{"formula": "hcp palladium", "sg": "No. 194", "xc": "DFT-PBE", "electronic density of states near the Fermi level (within about 0.2 eV) [states/eV per atom]": 2.287}
{"formula": "Ga4P3As", "sg": "Amm2", "case": "at 6 GPa", "xc": "DFT-PBE", "CBM effective mass [m_0]": 0.35}
{"formula": "monoclinic Bi₇Br₃", "sg": "No. 12", "case": "under an applied pressure of 2 GPa", "xc": "DFT-PBEsol", "unit-cell edge length a [Å]": 17.55, "cell parameter along the b axis [Å]": 4.988, "c [Å]": 7.319, "calculated density [g/cc]": 9.057, "average nearest-neighbor distance [Å]": 2.983, "distance from bromine to the closest atom in its first coordination shell [Å]": 2.866}
{"formula": "monoclinic ordered Sn₀.₅Si₀.₅O₂", "sg": "No. 7", "case": "-1% (001) biaxial strain", "xc": "TPSS", "CBM effective mass [m_0]": 0.64}
{"formula": "tetragonal Zr₄CoAg", "sg": "No. 97", "xc": "DFT-PBE", "enthalpy of formation [eV per atom]": -0.06}
{"formula": "gallium telluride (GaTe)", "case": "sheet, strained +3% along both in-plane axes", "xc": "HSE06@PBE", "CBM depth below vacuum [eV]": 3.67}
{"formula": "cubic Co₄Mn₃Al", "sg": "No. 229", "xc": "MACE-MPA-0 (machine-learned potential)", "cell volume per atom [A^3/atom]": 11.8}
{"formula": "HfSeTe", "case": "sheet, with the lattice vectors of WSeTe", "xc": "PW91", "remark": "doubtful", "work function Φ [eV]": 4.47}
{"formula": "monoclinic Co₄B₃", "sg": "No. 15", "case": "uniaxially strained by -1.5% along [010]", "xc": "DFT-PBEsol", "cell volume per atom [A^3/atom]": 8.0}
{"formula": "tetragonal Mn₆CuAlC₂", "sg": "No. 123", "xc": "DFT-r2SCAN", "remark": "doubtful", "enthalpy of formation [eV per atom]": -0.15}
{"formula": "monoclinic MnNi₂CoB₂", "sg": "No. 8", "xc": "PET-OMat-S (machine-learned potential)", "enthalpy of formation [eV per atom]": -0.26}
{"formula": "h-BN", "sg": "P63/mmc", "case": "+1.2% uniaxial strain along [11-20]", "xc": "DFT (LDA)", "calculated energy band gap [eV]": 3.28, "observed": "unstrained BN (hexagonal (α-BN), P63/mmc): band gap = 6.0 eV (approximate)"}
{"formula": "LaScAl2O6", "sg": "P4/nbm", "xc": "DFT-r2SCAN", "remark": "doubtful: it includes the strain energy of another functional's geometry", "enthalpy of formation [eV per atom]": -3.46}
{"formula": "Ti8Si5Ge3", "sg": "Cm", "case": "at 4 GPa", "xc": "DFT-PBE", "unit-cell edge length a [Å]": 9.852, "cell parameter along the b axis [Å]": 7.776, "c [Å]": 6.581, "calculated density [g/cc]": 5.111, "average nearest-neighbor distance [Å]": 2.514, "distance from titanium to the closest atom in its first coordination shell [Å]": 2.489}
{"formula": "orthorhombic ZrSi₂O₆", "sg": "No. 21", "xc": "DFT-PBE", "CBM effective mass [m_0]": 0.65}
{"formula": "hexagonal Nb₃Co₃GeSi₂", "sg": "No. 174", "xc": "DFT (LDA)", "electronic density of states near the Fermi level (within about 0.2 eV) [states/eV per atom]": 0.885}
{"formula": "hexagonal zirconium nitride (ZrN)", "sg": "No. 194", "xc": "DFT (LDA)", "cell volume per atom [A^3/atom]": 12.0, "observed": "ZrN (Fm-3m): volume = 11.99 Å³/atom (diffraction)"}
{"formula": "monoclinic Zn₂PbBi", "sg": "No. 6", "xc": "DFT-PBE", "electronic density of states near the Fermi level (within about 0.2 eV) [states/eV per atom]": 0.412, "average band velocity magnitude at E_F [10⁵ m/s]": 9.398}
{"formula": "hexagonal Ta₄AlC₃", "sg": "No. 194", "xc": "MACE-MPA-0 (machine-learned potential)", "cell volume per atom [A^3/atom]": 12.7, "observed": "volume = 12.64 Å³/atom (293 K, diffraction)"}
{"formula": "orthorhombic Nb₂CN", "sg": "No. 74", "xc": "DFT-PBEsol", "enthalpy of formation [eV per atom]": -0.94}
{"formula": "orthorhombic Li₃GeC₂", "sg": "No. 44", "xc": "PET-MAD-S 1.6 (machine-learned potential)", "remark": "without LO-TO splitting", "highest-frequency Γ mode without LO–TO splitting [cm^-1]": 1891}
{"formula": "Au3In2Ag", "sg": "C2/m", "xc": "DFT-r2SCAN", "remark": "doubtful: two programs disagree under PBEsol", "unit-cell edge length a [Å]": 9.528, "cell parameter along the b axis [Å]": 5.221, "c [Å]": 5.677, "average nearest-neighbor distance [Å]": 2.780, "distance from gold to the closest atom in its first coordination shell [Å]": 2.757, "longest Au bond length in the first coordination shell [Å]": 3.477}
{"formula": "orthorhombic AgCd₂CCl", "sg": "No. 74", "case": "Ima2 configuration", "xc": "PBE+D3(BJ)", "CBM effective mass [m_0]": 0.24}
{"formula": "tetragonal BaCo₂Bi₂O", "sg": "No. 123", "xc": "DFT-PBEsol", "electronic density of states near the Fermi level (within about 0.2 eV) [states/eV per atom]": 1.041, "near-E_F spin polarization [%]": -29.92, "largest single-site spin moment (m_max) [Bohr magnetons]": 1.224}
{"formula": "orthorhombic InGaAsSb", "sg": "No. 25", "case": "-1.5% (010) biaxial strain", "xc": "DFT-r2SCAN", "strain-induced change in total energy [meV/atom]": 4.738, "average in-plane stress (tensile positive) [GPa]": -1.747}
{"formula": "GeVCSn", "sg": "P3m1", "xc": "r²SCAN+rVV10", "remark": "not the ground state", "net magnetization [μB/atom]": 0.44}
{"formula": "orthorhombic NbTi₃C₄", "sg": "No. 47", "case": "+2.4% (001) biaxial strain, out-of-plane dimension fixed", "xc": "DFT-PBEsol", "average nearest-neighbor distance [Å]": 2.189, "distance from titanium to the closest atom in its first coordination shell [Å]": 2.181, "longest Ti bond length in the first coordination shell [Å]": 2.220}
{"formula": "rhombohedral ferrous chloride (FeCl₂)", "sg": "No. 166", "case": "-0.75% (0001) biaxial strain", "xc": "LDA (VWN)", "electronic density of states near the Fermi level (within about 0.2 eV) [states/eV per atom]": 0.797, "average band velocity magnitude at E_F [10⁵ m/s]": 1.456, "near-E_F spin polarization [%]": -100, "largest single-site spin moment (m_max) [Bohr magnetons]": 3.488, "observed": "unstrained FeCl2 (hexagonal, R-3m): ordered moment = 4.4 μB (for Fe, neutron diffraction)"}
{"formula": "trigonal In₂GaAs₃", "sg": "No. 156", "xc": "DFT-PBEsol", "cell volume per atom [A^3/atom]": 27.0}
{"formula": "tetragonal ScMoMnCo", "sg": "No. 99", "xc": "PET-OMat-S (machine-learned potential)", "enthalpy of formation [eV per atom]": -0.06}
{"formula": "tetragonal GdBi₂O₄Br", "sg": "No. 123", "xc": "DFT-PBE", "largest single-site spin moment (m_max) [Bohr magnetons]": 6.770}
{"formula": "cubic perovskite SrFeO3", "sg": "Pm-3m", "xc": "PET-OMat-S (machine-learned potential)", "cell volume per atom [A^3/atom]": 11.9}